Calculated properties

## TaI₂Cl₂ in Immm
optB86b-vdW results
ΔHf: -1.01 eV atom⁻¹

## K2PtH6 in Fm-3m
r2SCAN+rVV10 results
ΔHf: -0.48 eV atom⁻¹

## SnNbS2 in P-6m2
DFT-PBEsol results
ΔHf: -0.97 eV atom⁻¹

## NbWO₂Cl₆ in Imm2
r2SCAN+rVV10 results
ΔHf: -1.71 eV atom⁻¹

## GaOF in Pmn2₁
rev-vdW-DF2 results
ΔHf: -2.25 eV atom⁻¹

## U₂ScB₆C₃ in P6/mmm
DFT-r2SCAN results
ΔHf: -0.59 eV atom⁻¹

## Na₂Sm₃Hg₂Tl₂ in I4/mmm
DFT-r2SCAN results
ΔHf: -0.40 eV atom⁻¹

## zircon (ZrSiO₄)
r2SCAN+rVV10 results
ΔHf: -3.48 eV atom⁻¹
experiment: formation enthalpy = -2035 kJ/mol (powder, 298 K, oxide melt solution calorimetry)

## Cd₃ZnGe₄O₁₂ in I4₁/a
DFT-r2SCAN results
ΔHf: -1.68 eV atom⁻¹

## La₂WO₆ in I-42m
DFT-r2SCAN results
ΔHf: -3.17 eV atom⁻¹
experiment: La2WO6 (phase not stated): formation enthalpy = -2807 kJ/mol, or -3.233 eV/atom

## Ti3MoC4 in Pm-3m
DFT-r2SCAN results
ΔHf: -0.76 eV atom⁻¹

## YZrSb in I4/mmm
DFT-r2SCAN results
ΔHf: -0.94 eV atom⁻¹

## RaAgAu in P63/mmc
DFT-r2SCAN results
ΔHf: -0.52 eV atom⁻¹

## TeCl in R-3m
r2SCAN+D4 results
ΔHf: -0.38 eV atom⁻¹

## NiBi₆Br in C2/m, nonmagnetic calculation
r2SCAN+rVV10 results
ΔHf: -0.09 eV atom⁻¹

## KNa₂Cu₃Bi₂ in R-3m
DFT-r2SCAN results
ΔHf: -0.19 eV atom⁻¹

## La2InAl2Sn in Imm2
DFT-r2SCAN results
ΔHf: -0.65 eV atom⁻¹

## LiSrBr₃ in Cmcm
DFT-r2SCAN results
ΔHf: -2.14 eV atom⁻¹

## YGaAl in P-6m2
DFT (LDA) results
ΔHf: -0.65 eV atom⁻¹

## Y2CoRuGa in Imm2
DFT-PBEsol results
ΔHf: -0.45 eV atom⁻¹

## LuMgNiIn₄ in P4/mmm
DFT-r2SCAN results
ΔHf: -0.34 eV atom⁻¹

## PdPt₂S₆ in P-3m1
r2SCAN+rVV10 results
ΔHf: -0.37 eV atom⁻¹

## ZnAl2As4 in C2/c
DFT-r2SCAN results
ΔHf: -0.41 eV atom⁻¹

## TiWOs in P4mm
DFT-r2SCAN results
ΔHf: -0.39 eV atom⁻¹

## BeAuScSe₃ in P-3m1
DFT-r2SCAN results
ΔHf: -1.10 eV atom⁻¹

## Sr₃ClF₅ in Amm2
DFT-r2SCAN results
ΔHf: -3.94 eV atom⁻¹

## Li₃Pt₂ in R-3m
DFT-r2SCAN results
ΔHf: -0.50 eV atom⁻¹

## GaSiAs in P3m1
DFT-r2SCAN results
ΔHf: -0.26 eV atom⁻¹

## Y9Ru2Cu4 in P-1
DFT-r2SCAN results
ΔHf: -0.24 eV atom⁻¹

## TlPbLuF₆ in F-43m
DFT-r2SCAN results
ΔHf: -3.14 eV atom⁻¹

## gallium monoselenide in P-6m2
r2SCAN+D4 results
ΔHf: -0.68 eV atom⁻¹
experiment: formation enthalpy = -159 kJ/mol (298 K)

## gallium(II) oxide in Imm2
DFT-r2SCAN results
ΔHf: -1.73 eV atom⁻¹